First-principles data

We ran WC on Mg3Pb3S4Se2 (space group Cm) and found that its calculated minimum direct energy gap is 1.312 eV. We ran PET-MAD-S 1.6 (machine-learned potential) on Cs2Ag2TiSe4 (space group P42/mcm) and found that its Voigt–Reuss–Hill shear modulus is 13.36 GPa, its Young's modulus E in the Hill approximation is 33.89 GPa, its second-order elastic constant C11 is 49.34 GPa, its second-order elastic constant C12 is 13.56 GPa, its second-order elastic constant C13 is 15.07 GPa and its second-order elastic constant C33 is 35.49 GPa. When Al3PAs2 (space group P3m1) (on the lattice of Ga3PAs2) is calculated with PET-OMat-S (machine-learned potential), the Voigt–Reuss–Hill shear modulus is 41.65 GPa, the Young's modulus E in the Hill approximation is 104.1 GPa, the second-order elastic constant C11 is 132.0 GPa, the second-order elastic constant C12 is 41.77 GPa, the second-order elastic constant C13 is 33.49 GPa and the second-order elastic constant C33 is 141.6 GPa. When Y2O3 (space group R-3c) (-1.5% biaxial strain in the (0001) plane) is calculated with PBE, the strain energy is 6.288 meV/atom and the mean in-plane normal stress in the tension-positive convention is -4.424 GPa. When ScInGa2O6 (space group R3) (+3% biaxial strain in the (0001) plane, other dimensions held) is calculated with MACE-MPA-0+D3(BJ) (machine-learned potential), the strain energy is 26.05 meV/atom and the mean in-plane normal stress in the tension-positive convention is 11.80 GPa. When NaNb4O5F (space group P4/mmm) is calculated with SevenNet-l3i5 (machine-learned potential), the wavenumber of the lowest-lying optical phonon at the Brillouin zone centre (negative if imaginary) is -91.25 cm⁻¹. We ran PBE on Er6Fe16Ge7 (space group Fm-3m) and found that its volume is 14.8 A^3/atom. We ran PBEsol on Co2Ni2Mn (space group R-3m) and found that its ΔH_f is 0.03 eV per atom. We ran r²SCAN on InBSb2 (space group P-4m2) (-1.5% uniaxial strain along [001]) and found that its calculated VBM–CBM gap is 0.00 eV. We ran PBEsol on MgHf2O5 (space group Cmcm) (-0.5% biaxial strain in the (010) plane) and found that its CBM effective mass is 0.49 m0. We ran PBEsol on Ca3Cu2O4Cl2 (space group I4/mmm) (-1% biaxial strain in the (001) plane) (remark: doubtful) and found that its N(E) within ~0.4 eV of E_F is 0.142 states/eV per atom. We ran RPBE on Rb5Hg3 (space group P3m1) (on the lattice of Rb5Ag3) and found that its N(E) within ~0.2 eV of E_F is 0.641 states/eV per atom. We ran PBEsol on Rb2PdAgF6 (space group Fm-3m) (on the lattice of K2PdAgF6) and found that its average distance from each atom to its closest neighbor is 2.266 Å and its ⟨d⟩ from the Rb site to its 12 NNs is 3.033 Å. When Ta3Ru2 (space group P4/mmm) (at 3 GPa) is calculated with PBEsol, the calculated VBM–CBM gap is 0.00 eV. We ran PBEsol on ordered Sn0.375Si0.625 (space group Cmm2) and found that its unit-cell parameter a is 8.186 Å, its b is 8.277 Å, its unit cell dimension c is 5.874 Å, its density is 4.144 g cm⁻³, its average distance from each atom to its closest neighbor is 2.471 Å and its shortest Si–X distance (X in the first shell) is 2.407 Å. When MnAl3N (space group P4/mmm) is calculated with PBEsol, the magnetization M is 0.53 μB/atom. We ran PBE on CoNi2Si6 (space group P-3m1) and found that its ΔH_f is -0.42 eV per atom. We ran r2SCAN+rVV10 on Ge2V2Te5 (space group P-3m1) (P-3m1 order with 29% unlike pairs) and found that its largest atomic spin magnetic moment is 2.250 Bohr magnetons. When RuCo2Si3 (space group P4/mmm) is calculated with PBE, the calculated VBM–CBM gap is 0.00 eV. We ran PBE+D3(BJ) on ordered AlAs0.5Sb0.5 (space group R3m) (+4.5% shear strain between [1-100] and [0001]) and found that its wavenumber of the lowest-lying optical phonon at the Brillouin zone centre (negative if imaginary) is 57.01 cm⁻¹. We ran HSE06@PBE on Ba2ZrPbO6 (space group Fm-3m) (+2% biaxial strain in the (111) plane, other dimensions held) and found that its calculated minimum direct energy gap is 3.643 eV. We ran LDA on CrO3 (space group Ama2) (remark: doubtful) and found that its CBM effective mass is 6.01 m0. We ran PBE+D3(BJ) on ordered In0.5Ga0.5P0.625As0.375 (space group Cm) (+0.8% uniaxial strain along [010]) and found that its harmonic mean of the directional hole effective masses is 0.107 m0, its strain energy is 0.461 meV/atom and its applied uniaxial stress (σ > 0 for tension) is 0.743 GPa. When Pb6S5Se (space group P-3m1) is calculated with LDA (remark: doubtful), the CBM effective mass is 0.13 m0. We ran MACE-MPA-0+D3(BJ) (machine-learned potential) on NaCl-type MgTe and found that its Voigt–Reuss–Hill shear modulus is 26.87 GPa, its Young's modulus E in the Hill approximation is 67.62 GPa, its isotropic Poisson ratio (VRH) is 0.258, its polycrystalline longitudinal sound velocity is 4.073 km/s, its polycrystalline transverse sound velocity is 2.326 km/s and its Debye temperature derived from elastic moduli is 261.8 K. When MgCdZn2O4 (space group Amm2) (+2.4% biaxial strain in the (001) plane) is calculated with PBE, the CBM effective mass is 0.18 m0. We ran PBE on CsBa2AsCl2 (space group P-6m2) (+0.75% uniaxial strain along [11-20]) and found that its wavenumber of the lowest-lying optical phonon at the Brillouin zone centre (negative if imaginary) is 23.40 cm⁻¹. We ran PBEsol on V5MoN6 (space group P-6m2) and found that its volume is 8.6 A^3/atom. We ran PBE on monoclinic Cu2GeS3 (remark: doubtful: the gap is so narrow that the bands may be crossed or inverted) and found that its calculated minimum direct energy gap is 0.126 eV. In experiments on Cu2GeS3 (Cc), the band gap is 1.65 eV (powder, 295 K, quantum-efficiency edge). When ScAl2P3 (space group P-6m2) is calculated with PBEsol, the N(E) within ~0.2 eV of E_F is 0.197 states/eV per atom. We ran PBE on LuNi2B2C (space group I4/mmm) and found that its ΔH_f is -0.51 eV per atom. When TaVC2 (space group P-6m2) is calculated with WC, the N(E) within ~0.2 eV of E_F is 0.568 states/eV per atom and the avg. Fermi velocity v_F is 4.492 10⁵ m/s.